Computed values

Sr2Ca4SeTe5 (space group #12), uniaxial strain ∥ [010]: -2% / HSE06 / calculated direct band gap: 3.045 eV / directionally averaged hole effective mass (harmonic mean): 0.367 m_e / E_strain: 2.421 meV per atom / stress along the uniaxial loading direction (positive for tension): -1.146 GPa
post-perovskite magnesium metagermanate, (001) biaxial strain, ε = -0.5% / HSE06 / calculated direct band gap: 4.834 eV [experimental value: unstrained MgGeO3 (Pbca): optical gap 5.68 eV (polycrystal, 295 K, diffuse reflectance)]
Pb2SnZnS4 (space group Pm), at 8 GPa / HSE06 / calculated direct band gap: 1.736 eV / directionally averaged hole effective mass (harmonic mean): 0.378 m_e
SnPt2S4Se2 (space group #156), (0001) biaxial strain, ε = +1.5% / r²SCANh / calculated direct band gap: 1.551 eV
LiBiO2 (space group #11) / HSE06+D3 / calculated direct band gap: 3.475 eV
YLuTa2N4O2 (space group #42) / WC / calculated direct band gap: 1.103 eV
KTlCl4 (space group #88) / LDA / calculated direct band gap: 2.242 eV
bismite (bismuth oxide), uniaxial strain ∥ [100]: +2% / GW (G0W0 from HSE06) / calculated direct band gap: 3.705 eV [experimental value: unstrained Bi2O3 (β, tetragonal, P-421c): band gap 2.58 eV]
Pb7Se3Te4 (space group #160) / r2SCAN / calculated direct band gap: 0.837 eV
Ti4ZrS10 (space group #164), at the lattice parameters of Ti4ZrSe10 / optB88-vdW / calculated direct band gap: 0.541 eV
GaAl3P3Bi (space group #160) / HISS+SOC / calculated direct band gap: 0.755 eV / directionally averaged hole effective mass (harmonic mean): 0.229 m_e / shear modulus (VRH average): 47.47 GPa / polycrystalline Young's modulus (Hill): 119.0 GPa / elastic constant C11: 150.7 GPa / elastic constant C12: 48.47 GPa
β-tetrathiafulvalene (C6H4S4), P = 1 GPa / HSE06+D3(BJ) / calculated direct band gap: 2.518 eV / directionally averaged hole effective mass (harmonic mean): 1.997 m_e
Bi3SbSe2Te4 (space group #6), (010) biaxial strain, ε = +2% / GW (G0W0 from r²SCAN) / calculated direct band gap: 0.709 eV
Ga8Se5S3 (space group #156), +2% biaxial strain in (0001), no Poisson relaxation / r²SCAN+D3(BJ) / calculated direct band gap: 1.271 eV
MgHg3S4 (space group #160), (0001) biaxial strain, ε = +2.4% / M06-SX / calculated direct band gap: 1.028 eV
Cd3Mg3S2Te4 (space group Pm) / PBE0 / calculated direct band gap: 2.382 eV